Simulation summary

With GGA-PBEsol, we obtain for In3GaP3As (Cm) (on the lattice of In3GaP3Sb) an onset of strong absorption (10 per μm) of 1.623 eV, a reflectance at 589 nm of 41.58 %, a refractive index at 589 nm of 3.985, an extinction coefficient at 589 nm of 1.561, a refractive index at 193 nm of 1.008 and an extinction coefficient at 193 nm of 2.353.
With r²SCAN+D3(BJ), we obtain for CuV2S6 (C2/m) (remark: doubtful: it includes the strain energy of another functional's geometry) an energy of formation of -0.67 eV per atom.
Calculations on CdMg3S3Te (R3m) with PET-OMat-S (machine-learned potential) yield a lowest optical phonon at the zone centre (negative if imaginary) of 60.75 cm⁻¹.
Calculations on SiGeO4 (I-4) (+1.8% shear deformation between [100] and [001]) with GGA-PBEsol yield a calculated band gap of 4.73 eV.
With GGA-PBEsol, we obtain for cubic sodium selenoantimonate (I-43m) (3 GPa) a lattice constant a of 7.149 Å, a density of 4.604 g/cm³, a mean distance to the nearest neighbour of 2.666 Å, a shortest distance from Na to its first shell of neighbours of 2.950 Å, a longest distance from Na to its first shell of neighbours of 2.950 Å and a change in volume of -9.749 %. Measurements on Na3SbSe4 (I-43m) at ambient pressure find a = 7.48 Å (powder XRD).
With r²SCAN, we obtain for Co2Ni3 (Immm) (remark: doubtful) a net moment of 1.16 μB per atom.
Calculations on Ca2Ir4InSi3 (P-4m2) with GGA-PBEsol yield a lowest optical phonon at the zone centre (negative if imaginary) of 56.53 cm⁻¹.
Calculations on C12H8AuN5O3 (C2) with rVV10 yield a lowest optical phonon at the zone centre (negative if imaginary) of -27.90 cm⁻¹.
With MACE-MPA-0 (machine-learned potential), we obtain for PdCu2Al (P4/mmm) an elastic constant C44 of 83.29 GPa and a Poisson's ratio (Hill average) of 0.344.
Calculations on tetragonal InTe (I4/mcm) (+1.6% uniaxial strain along [001]) with SCAN (remark: doubtful: the gap is so narrow that the bands may be crossed or inverted) yield a calculated smallest direct gap of 0.326 eV. When unstrained InTe (tetragonal TlSe-type, I4/mcm) is measured, the band gap is 0.4 eV (77 K, scanning tunnelling spectroscopy).
With r²SCAN, we obtain for Ru3CoCu6Al2 (Cm) a net moment of 0.23 μB per atom.
With HSEsol, we obtain for YCr2AlO6 (R3) (R3-ordered, unlike-pair fraction 62%) (remark: not the ground state; doubtful: it includes the strain energy of another functional's geometry) an energy relative to the R3 order with 100% unlike pairs of -2.419 meV/atom.
Calculations on MnIrCuZn (F-43m) with PET-OMat-S (machine-learned potential) (remark: not the ground state; without LO-TO splitting) yield a top optical phonon of 216 cm⁻¹.
With LDA, we obtain for Sr2CuFeO3Se (P4/nmm) a density of states within about 0.4 eV of the Fermi level of 0.395 states/eV per atom, a spin polarisation near the Fermi level of -62.19 % and a largest spin moment on one atom of 3.175 μB. In experiments on Sr2CuFeO3Se (P4/nmm), the ordered moment is 4.07 μB (for Fe, 1.5 K, neutron powder diffraction).
Calculations on BaZrP2 (P4/nmm) with GGA-PBEsol yield a volume of 27.7 Å³ per atom.
With rev-vdW-DF2, we obtain for Tl2SnF2Cl4 (C2/m) ((001) plane strained biaxially by +2%, remaining dimensions unchanged) a calculated band gap of 2.85 eV.
With TPSS, we obtain for lithium disulfide (P63/mmc) (+1.5% equibiaxial strain in (0001)) a hole mass (harmonic mean over directions) of 0.908 m_e.
Calculations on Au3Ni4In2 (C2/m) (-1% equibiaxial strain in (001)) with GGA-PBEsol yield a volume of 14.4 Å³ per atom.
With WC, we obtain for K2TaBr6 (Fm-3m) a volume of 30.4 Å³ per atom.
Calculations on HgZnSe2 (Ima2) with vdW-DF-cx (remark: doubtful: it includes the strain energy of another functional's geometry) yield an energy of formation of -0.40 eV per atom.
With SevenNet-l3i5 (machine-learned potential), we obtain for Co5CuP (P4/mmm) a volume of 11.4 Å³ per atom.
With r²SCAN, we obtain for CdSnSeTe (I-4m2) a density of states within about 0.2 eV of the Fermi level of 0.176 states/eV per atom.
With GGA-PBEsol, we obtain for silver bismuth sulfide (R3m) a density of 6.089 g/cm³, a mean distance to the nearest neighbour of 2.551 Å, a lattice constant a of 4.573 Å, a lattice constant c of 17.21 Å and a mean distance from the S site to its 4 nearest neighbours of 2.632 Å. As measured, AgBiS2 (matildite, P-3m1) has a density of 6.9 g/cm³.
With r²SCAN, we obtain for YAgTeSe (P2/m) a hole mass (harmonic mean over directions) of 0.255 m_e.